Calculated properties

Compound, Symmetry, Case, experimental value, Method, Remark, Result
Cs2NaCdF6, Fm-3m, +3.6% biaxial strain in the (001) plane, -, DFT-r2SCAN, -, density 4.607 g/cm^3; mean distance to the closest neighbouring atom 2.366 Å; minimum first-shell coordination distance d_min of Cs 3.176 Å; longest Cs bond length in the first coordination shell 3.267 Å; lattice strain perpendicular to the (001) planes -2.396 %
Ba2ScAsO6, Fm-3m, -, -, DFT-r2SCAN, -, lowest ω_opt(Γ) (< 0 if imaginary) 137.4 1/cm
Ta4NiCo, I422, -, -, DFT-r2SCAN, -, mean atomic volume 15.4 Å^3/atom
cubic perovskite calcium ferrate(IV), -, -, -, DFT-r2SCAN, -, lowest ω_opt(Γ) (< 0 if imaginary) 127.8 1/cm
Pb4CGe3, P-4m2, -, -, PET-OMat-S (machine-learned potential), -, mean atomic volume 29.5 Å^3/atom
Sc2InAlGa2N6, Pm, -, -, DFT-HSE06, -, calculated Eg 2.42 eV
ordered Mg0.75Hg0.25O, R-3m, -, -, DFT-r2SCAN, -, mean atomic volume 10.5 Å^3/atom
NbW3, Immm, -, -, vdW-DF2, -, formation energy from the elements -0.06 eV atom⁻¹
TeSe2, C2/m, "+2% uniaxial strain along [001], other dimensions held", -, optB86b-vdW, doubtful: it relaxed to a cell whose proportions differ from the given one's by over 8%, strain energy per atom 2.939 meV/atom; applied uniaxial stress (σ > 0 for tension) 1.764 GPa
Cd2Mg3S2Te3, R3m, +2% biaxial strain in the (0001) plane, -, PET-MAD-S 1.6 (machine-learned potential), without LO-TO splitting, highest Γ-point phonon frequency 309 1/cm
CsMgCl3, Pm-3m, on the lattice of CsCdCl3, unstrained CsMgCl3 (P63/mmc): band gap 8.5 eV, MN12-SX, -, calculated Eg 5.36 eV
Hf3Se2, I4/mmm, -, -, HSE06+D3(BJ), without LO-TO splitting, highest Γ-point phonon frequency 216 1/cm
HfTiSe2Te2, P-3m1, -, -, DFT (LDA), -, formation energy from the elements -0.94 eV atom⁻¹
GeGaSbSe, P3m1, -, -, HSE06+D3(BJ), -, calculated minimum direct band gap 0.488 eV
YNaOS, R-3m, -, -, DFT-PBEsol, -, formation energy from the elements -2.35 eV atom⁻¹
TiAl3-type Pd3In, -, at 5 GPa, "Pd3In (I4/mmm) at ambient pressure: a = 4.1, c = 7.476 Å", DFT-r2SCAN, -, lattice parameter along the a axis 4.081 Å; unit cell dimension c 7.460 Å; density 11.60 g/cm^3; mean distance to the closest neighbouring atom 2.764 Å; minimum first-shell coordination distance d_min of Pd 2.764 Å; longest Pd bond length in the first coordination shell 2.886 Å
β-moly disilicide, -, +1.8% shear strain between [1-100] and [0001], unstrained MoSi2 (I4/mmm): highest zone-centre phonon 440 cm⁻¹ (Raman scattering), DFT-PBEsol, without LO-TO splitting, highest Γ-point phonon frequency 418 1/cm
AgCuHgGeS4, I-4, -, -, DFT-PBEsol, -, modulus of rigidity (Hill average) 22.40 GPa; Young's modulus (Voigt–Reuss–Hill average) 60.95 GPa; stiffness matrix element C11 93.03 GPa; stiffness matrix element C12 65.27 GPa; stiffness matrix element C13 63.11 GPa; stiffness matrix element C33 86.02 GPa
GeSi5, I-4m2, -, -, DFT-r2SCAN, -, formation energy from the elements 0.01 eV atom⁻¹
TaWRu4Rh2, C2/m, -, -, DFT-PBEsol, -, bulk elastic modulus 319 GPa
BaTiN2, P4/nmm, -, -, DFT-r2SCAN, -, density 5.538 g/cm^3; mean distance to the closest neighbouring atom 2.140 Å; lattice parameter along the a axis 3.988 Å; unit cell dimension c 8.040 Å; average Ti-site bond length (5 nearest neighbors) 2.039 Å
Si2CSn, Fmm2, +1.5% biaxial strain in the (010) plane, -, DFT-HSE06, -, "calculated minimum direct band gap 0.381 eV; strain energy per atom 6.287 meV/atom; average in-plane normal stress (+ tensile, − compressive) 3.512 GPa"
Ta2WSnS8, P3m1, -, -, r2SCAN+rVV10, -, calculated Eg 0.00 eV
Si5C2Ge3, R3m, at 2 GPa, -, DFT-PBEsol, -, D(E) averaged from about 0.2 eV below to about 0.2 eV above EF 0.180 states/eV per atom
Ta5Pt, C2/m, +1.5% biaxial strain in the (100) plane, -, SevenNet-0 (machine-learned potential), -, "strain energy per atom 3.031 meV/atom; average in-plane normal stress (+ tensile, − compressive) 1.832 GPa"
monoclinic tungstia, P21/c, -2% uniaxial strain along [100], WO3 (P21/c): band gap 2.8 eV (n-type), AK13, -, calculated Eg 2.36 eV
KRb3Pd2H4, Amm2, -, -, DFT-PBEsol, -, lowest ω_opt(Γ) (< 0 if imaginary) 35.61 1/cm
CoSnO2, P63/mmc, on the lattice of CrSnO2, -, PET-OMat-S (machine-learned potential), -, lowest ω_opt(Γ) (< 0 if imaginary) 23.56 1/cm
LaRuSi3, I4mm, -, -, RPA@r2SCAN, -, formation energy from the elements -0.64 eV atom⁻¹
AlRhF6, R-3, -, -, DFT-r2SCAN, -, average electron effective mass 4.65 m0
SbAsP6, R3, -, -, r2SCAN+D4, -, mean atomic volume 21.5 Å^3/atom
ZnBi2F8, C2/m, -, -, SevenNet-l3i5 (machine-learned potential), -, bulk elastic modulus 62 GPa